{"formula": "Zr5SSe9", "sg": "P3m1", "case": "keeping the Sn5SSe9 lattice", "xc": "PBE+D3(BJ)", "theoretical band gap [eV]": 0.2}
{"formula": "PdAu", "sg": "R-3m", "case": "+0.5% biaxial strain in the (0001) plane", "xc": "DFT (PBE)", "theoretical band gap [eV]": 0.0}
{"formula": "wurtzite indium antimonide", "experimental value": "InSb (ZnS type, F-43m): band gap 0.17 eV (298 K)", "xc": "DFT (r2SCAN)", "remark": "doubtful: so small a gap may close between the k-points", "theoretical band gap [eV]": 0.0}
{"formula": "Cs2PtC2", "sg": "P-3m1", "xc": "HSEsol", "theoretical band gap [eV]": 1.8}
{"formula": "Sb2SeTe2", "sg": "R-3m", "case": "keeping the Ga2SeTe2 lattice", "experimental value": "unstrained Sb2SeTe2 (alloy, R-3m): band gap 0.24 eV (300 K, infrared transmission)", "xc": "DFT (LDA)", "theoretical band gap [eV]": 0.0}
{"formula": "KPO3 (potassium metaphosphate)", "sg": "R3m", "case": "pressurized to 2 GPa", "xc": "PBE0@PBE", "theoretical band gap [eV]": 5.7}
{"formula": "GaAl3As4", "sg": "P2/m", "case": "(100) in-plane biaxial strain of +2%, no out-of-plane cell relaxation", "experimental value": "unstrained Ga0.25Al0.75As (alloy, F-43m): band gap 2.0 eV (300 K, indirect, Schottky barrier photoresponse)", "xc": "DFT (PBE)", "theoretical band gap [eV]": 0.0}
{"formula": "Cs3As (cesium arsenide)", "sg": "Fm-3m", "case": "pressurized to 2 GPa", "xc": "HSE06@PBE", "theoretical band gap [eV]": 1.4}
{"formula": "WMoS4", "case": "sheet, +3.2% uniaxial strain along a shortest lattice vector, other dimensions held", "xc": "HSE06@PBE", "theoretical band gap [eV]": 2.1}
{"formula": "LuBi2O4Cl", "sg": "P4/mmm", "case": "(001) in-plane biaxial strain of -1.5%, no out-of-plane cell relaxation", "xc": "HSE06@PBE", "theoretical band gap [eV]": 2.7}
{"formula": "In2Ga3BSb6", "sg": "Pmm2", "xc": "DFT (PBE)", "theoretical band gap [eV]": 0.0}
{"formula": "zinc-blende CdSe", "sg": "F-43m", "experimental value": "band gap 1.7 eV (sphalerite, 300 K, direct)", "xc": "DFT (PBEsol)", "theoretical band gap [eV]": 0.5}
{"formula": "MgGeO3 (magnesium metagermanate)", "sg": "R32", "case": "+1.2% isotropic strain within the (0001) plane", "experimental value": "unstrained MgGeO3 (Pbca): optical gap 5.68 eV (polycrystal, 295 K, diffuse reflectance)", "xc": "hybrid DFT (HSE06)", "theoretical band gap [eV]": 4.6}
{"formula": "CdZrSb2", "sg": "P3m1", "xc": "DFT (PBEsol)", "theoretical band gap [eV]": 0.0}
{"formula": "ScNbO4 (scandium niobate)", "sg": "P-4m2", "case": "pressurized to 6 GPa", "experimental value": "ScNbO4 (monoclinic wolframite-type, P2/c) at ambient pressure: band gap 4.8 eV (powder, UV-vis diffuse reflectance)", "xc": "GW (G0W0@PBE)", "remark": "doubtful: the step to a band edge, which was taken from another method's bands, may not hold here", "theoretical band gap [eV]": 3.0}
{"formula": "Sn2Si5Ge", "sg": "P3m1", "case": "ε_[11-20] = +1%, uniaxial", "xc": "DFT (r2SCAN)", "theoretical band gap [eV]": 0.0}
{"formula": "MgHgZnTe3", "sg": "Cm", "case": "keeping the CdHgZnTe3 lattice", "xc": "HSE06@PBE", "theoretical band gap [eV]": 1.5}
{"formula": "V2SeTe3", "sg": "P-3m1", "xc": "DFT (LDA)", "theoretical band gap [eV]": 0.0}
{"formula": "Ga2AlN3", "sg": "P63mc", "experimental value": "Ga2AlN3 (alloy, P63mc): band gap 4.09 eV (film, photoluminescence peak)", "xc": "DFT (PBE)", "theoretical band gap [eV]": 2.3}
{"formula": "GdCo3B2", "sg": "P6/mmm", "xc": "AM05", "theoretical band gap [eV]": 0.0}
{"formula": "Y2InN3", "sg": "C2/c", "xc": "PBE0@PBE", "theoretical band gap [eV]": 2.8}
{"formula": "CsTlCl3 (cesium thallium trichloride)", "sg": "Fm-3m", "case": "(001) in-plane biaxial strain of -3%, no out-of-plane cell relaxation", "experimental value": "unstrained CsTlCl3 (perovskite): optical gap 2.5 eV (approximate value)", "xc": "PBE0@PBE", "theoretical band gap [eV]": 1.9}
{"formula": "Pb2ScNbO6 (lead scandium niobate)", "sg": "P4/mmm", "experimental value": "Pb2ScNbO6 (alloy, Pm-3m): band gap 3.2 eV (optical absorption edge)", "xc": "HSEsol", "theoretical band gap [eV]": 2.3}
{"formula": "Cd2SSe", "sg": "P3m1", "xc": "LDA+U", "theoretical band gap [eV]": 0.6}
{"formula": "GePb2O6", "sg": "C2", "xc": "HSE06@PBE", "theoretical band gap [eV]": 1.3}
{"formula": "AgCu2Al", "sg": "F-43m", "case": "pressurized to 1.5 GPa", "xc": "DFT (PBE)", "theoretical band gap [eV]": 0.0}
{"formula": "MnFeOS", "sg": "Pm", "xc": "DFT (PBE)", "theoretical band gap [eV]": 0.0}
{"formula": "Li2NbAsO6", "sg": "R-3", "case": "keeping the Li2NbSbO6 lattice", "xc": "HSE06@PBE", "theoretical band gap [eV]": 3.3}
{"formula": "Sr3Zr2SnO9", "sg": "P4/mmm", "case": "pressurized to 3 GPa", "xc": "HSE06@PBE", "theoretical band gap [eV]": 4.8}
{"formula": "LaAlSe3", "sg": "I-4m2", "xc": "GW (G0W0@PBE)", "theoretical band gap [eV]": 1.2}
{"formula": "Cs2ZrCl6", "sg": "Fm-3m", "experimental value": "Cs2ZrCl6 (Fm-3m): optical gap 4.77 eV (nanostructure, UV-visible absorption onset)", "xc": "DFT (PBE)", "theoretical band gap [eV]": 3.7}
{"formula": "Sb2Se2Te", "case": "two-dimensional structure", "xc": "HSE06@PBE", "theoretical band gap [eV]": 1.1}